Mo3C2 [Pmn21] | isotropic Eliashberg theory in r2SCAN | isotropic Eliashberg Tc: 6.6 K; vs measured: Mo3C2 (complex hexagonal, P63/mmc): superconducting temperature = 9 K (transition midpoint, quenched, sensitive to quench severity)
sodium gallium telluride (NaGaTe2) [Pmc21] | r²SCAN | ε∞ (r2SCAN): 5.81
C15 MgZn2 [Fd-3m], spin-orbit: if heavy | phonons alone in r2SCAN, at 300 K | phonon-limited electrical resistivity at 300 K: 6.45 uOhm cm | electronic mean free path ℓ at T = 300 K from r²SCAN, with any spin–orbit coupling correction included: 24.1 nm; vs measured: MgZn2 (P63/mmc): resistivity = 15.9 μΩ cm
magnesium nickel oxide (MgNiO2) [R-3m] | r2SCAN+U+rVV10 | calculated lowest direct bandgap: 4.07 eV
technetium aluminum germanide (TcAlGe) [P4/mmm], temperature: 300 | Boltzmann equation in r2SCAN | mean relative phonon linewidth at 300 K (BTE, r2SCAN): 0.63 % | proportion of κL due to wave-like phonon tunnelling at 300 K (Boltzmann equation, r2SCAN): 0.99 %
Ta4MoReN4 [P4/mmm] | r²SCAN | shear elastic modulus: 203 GPa | E-modulus: 509 GPa
SrNiBN [P4/nmm] | r²SCAN | shear elastic modulus: 63 GPa | E-modulus: 160 GPa
intermetallic HfMnFe2Co4 [P4/mmm] | r²SCAN | maximum on-site magnetic moment: 3.49 μB | magnetic polarization J: 1.73 T | modulus of the electron spin polarization P(EF): 67 % | energetic preference for ferromagnetism over the lowest-lying alternative ordering: 100 meV per magnetic atom
cesium barium oxide (Cs2Ba3O) [Pmmn] | r²SCAN | maximum on-site magnetic moment: 0.04 μB | magnetic polarization J: 0.00 T | modulus of the electron spin polarization P(EF): 0.00 %
InGaHf3N3SeBr [P-3], wavelength: 633, thickness: 10 | r2SCAN+rVV10 | reflectance contrast between polarisations at 633 nm: 42 points
InGaP2 [P3m1] | r²SCAN | bulk modulus B: 75 GPa
Ga3P2Se [P-3m1] | r2SCAN+rVV10 | magnetic moment per atom: 0.0 μB/atom
K4ZnSeS2(100) slab [P21] | r²SCAN | γ_surf: 0.2 J/m2
Nb2O3F3 [C2/c] | r2SCAN+rVV10 | shear elastic modulus: 66 GPa | E-modulus: 173 GPa
CuHg2GaSe4 [I-42m], temperature: 300 | HSE06 | BTE-calculated κ_latt in the direction of easiest heat flow at 300 K (DFT-HSE06): 1.54 W/(m·K) | κL,avg (300 K, isotopically pure, BTE, HSE06): 1.38 W/(m·K) | relative weight of the four-phonon channel in the scattering of phonons that carry heat, from HSE06-based Boltzmann transport at 300 K: 31.0 % | HSE06 BTE mean free path Λ50 at 50% thermal conductivity accumulation at 300 K: 37.8 nm | lattice thermal conductivity along the a axis at 300 K from the Boltzmann transport equation with HSE06: 1.54 W/(m·K) | BTE-calculated LTC along the b axis at 300 K using HSE06: 1.54 W/(m·K)
indium telluride (InTe) [P63/mmc] | r²SCAN | formation energy per atom: -0.5 eV per atom; vs measured: InTe (I4/mcm): formation enthalpy = -71.2 kJ/mol (298.15 K, direct synthesis in a calorimetric bomb)
GaSiSe [R-3m] | r2SCAN+rVV10 | magnetic moment per atom: 0.0 μB/atom
Pt2Te3 [P63/mmc] | LDA | calculated density: 11.40 g/cm³ | ΔE vs. competing phases: 97 meV/atom | total density of states (TDOS) at EF: 0.56 per eV per atom
lanthanum yttrium oxide (La3YO6) [R-3] | r²SCAN | frequency of the highest optical mode at q = 0 neglecting LO–TO splitting: 557 cm⁻¹ | frequency of the most intense Raman mode in the 120–400 cm⁻¹ range: 284 cm⁻¹ | Raman efficiency of the most intense line between 120 and 400 cm⁻¹: 154.4 10⁻⁹ per cm and steradian | Raman area ratio A_peak/A_total (strongest peak within 120–400 cm⁻¹ over full spectrum): 28 % | total Raman efficiency S_tot in the 120–400 cm⁻¹ window without LO lines: 491.0 10⁻⁹ per cm and steradian
InSi2P [Pmm2], (010) surface | r2SCAN+rVV10 | γ_surf: 0.8 J/m2
copper palladium oxide (CuPdO2) [I4122], temperature: 300 | Boltzmann equation in PET-OMat, on a structure that the potential relaxed and DFT didn't (remark: without scattering by spins) | mean phonon thermal conductivity κph at 300 K from the Peierls-Boltzmann equation with a learned interatomic potential: 31.93 W/(m·K) | largest eigenvalue of the κl tensor at 300 K (MLIP + BTE): 34.28 W/(m·K) | smallest eigenvalue of κ_lat (ML potential, phonon BTE, T = 300 K): 30.76 W/(m·K) | ratio of maximum to minimum directional lattice thermal conductivity at 300 K from the Boltzmann transport equation with a machine learning interatomic potential: 1.11 | direction-averaged LTC in the isotopically pure limit at 300 K (MLP-based phonon BTE): 33.25 W/(m·K) | a-axis lattice thermal conductivity at 300 K (BTE, machine-learned potential): 30.76 W/(m·K)
Cs5ScWO4(BO3)2 [P21], (101) surface | r²SCAN | γ_surf: 0.2 J/m2
lead tin oxide (PbSn3O8) [C222] | G0W0 with spin-orbit coupling | calculated band gap Eg: 2.8 eV
Bi6Ti3O14Te [Pnc2] | Meep, on r2SCAN with the gap of HSE06 | ER of the wire-grid polarizer (WGP) at 248 nm: 44.9 dB | transmittance of the wire-grid polariser at a wavelength of 248 nm: 36 %
MgAl2SiAs4 [I-4] | r2SCAN+rVV10 | bulk modulus B: 72 GPa
Nb2CH [P-3m1] | PBEsol | calculated band gap Eg: 0.0 eV
paramontroseite VO2, temperature: 300 | Boltzmann equation in r2SCAN+U (remark: without scattering by spins) | average lattice thermal conductivity at 300 K from the Boltzmann transport equation with r2SCAN+U: 11.67 W/(m·K) | r2SCAN+U phonon thermal conductivity at 300 K in the direction of poorest heat conduction: 7.99 W/(m·K) | lattice thermal conductivity anisotropy κ_max/κ_min at 300 K (r2SCAN+U): 2.1; vs measured: VO2 (P21/c): thermal conductivity = 3.5 W/(m K) (polycrystal, 99% dense, 295 K, laser flash)
intermetallic MoAl2 [P6222] | r²SCAN | calculated density: 5.46 g/cm³ | ΔE vs. competing phases: 186 meV/atom | cohesive energy (E_coh): 4.44 eV per atom | total density of states (TDOS) at EF: 0.64 per eV per atom
yttrium iridium hydride (YIrH6) [R-3m] | Meep, on r2SCAN with the gap of HSE06 | ER of the wire-grid polarizer (WGP) at 193 nm: 36.4 dB | transmittance of the wire-grid polariser at a wavelength of 193 nm: 26 %
stannite Cu2HgSiTe4 [I-42m] | r2SCAN+rVV10 | mean atomic volume: 28 A^3/atom
Mn2Al9C5N [P3m1] | r²SCAN | formation energy per atom: -0.3 eV per atom
MgZrTe2IBr [P3m1] | r2SCAN+rVV10 | mean atomic volume: 31 A^3/atom